First-principles data

Calculations on a (001) slab of AgSeY₂ in Cmcm, no. 63 (film thickness 6.2 Å) with MS-PBEl yield a D(E) averaged from about 0.2 eV below to about 0.2 eV above EF of 0.771 states/eV per atom.

Calculations on a (112̄0) slab of Al₄IrNi₂Ru in R3̄m, no. 166 (film thickness 6.2 Å) with hybrid DFT (HSE06) yield a D(E) averaged from about 0.2 eV below to about 0.2 eV above EF of 0.347 states/eV per atom.

With BEEF-vdW, we obtain for GaRh₂SiY in P4/nmm, no. 129 a D(E) averaged from about 0.2 eV below to about 0.2 eV above EF of 0.620 states/eV per atom.

With DFT-PBEsol, we obtain for a (010) slab of AgBa₂Sr in Pnma, no. 62 (film thickness 16.6 Å) a D(E) averaged from about 0.2 eV below to about 0.2 eV above EF of 1.359 states/eV per atom.

Calculations on a (101) slab of Ba₄Ga in I4/m, no. 87 (film thickness 11.6 Å) with SCAN+rVV10 yield a D(E) averaged from about 0.2 eV below to about 0.2 eV above EF of 1.166 states/eV per atom.

Calculations on a (100) slab of AlGa₂Ta in I4/mmm, no. 139 (film thickness 7.6 Å) with optB88-vdW yield a D(E) averaged from about 0.2 eV below to about 0.2 eV above EF of 0.514 states/eV per atom.

With optB88-vdW, we obtain for a film with its surfaces parallel to the (001) planes of Al₂AuZr (~13 Å thick, indexed on the ordered crystal's axes, outermost Al replaced by Ga) a D(E) averaged from about 0.2 eV below to about 0.2 eV above EF of 0.646 states/eV per atom.

Calculations on δ-chromium with vdW-DF3-opt2 yield a D(E) averaged from about 0.2 eV below to about 0.2 eV above EF of 0.668 states/eV per atom.

Calculations on a (110) slab of AlNiSc₂ in P4/mmm, no. 123 (film thickness 6.8 Å) with HSEsol yield a D(E) averaged from about 0.2 eV below to about 0.2 eV above EF of 0.564 states/eV per atom.

Calculations on CePd₂Si₂ in I4/mmm, no. 139 with HISS yield a D(E) averaged from about 0.2 eV below to about 0.2 eV above EF of 0.362 states/eV per atom, a near-EF spin polarization of -1.89 % and a largest on-site spin moment of 0.982 μ_B. Measurements on it find an ordered moment of 0.7 μB (tetragonal ThCr2Si2 type, for Ce, neutron scattering).

With DFT (r2SCAN), we obtain for a (112̄0) slab of BaCuO₆Te in P312, no. 149 (film thickness 7.7 Å) a D(E) averaged from about 0.2 eV below to about 0.2 eV above EF of 0.610 states/eV per atom.

With DFT (r2SCAN), we obtain for a (101) slab of MgSc₄Y in P4/mmm, no. 123 (film thickness 9.6 Å) a D(E) averaged from about 0.2 eV below to about 0.2 eV above EF of 1.631 states/eV per atom.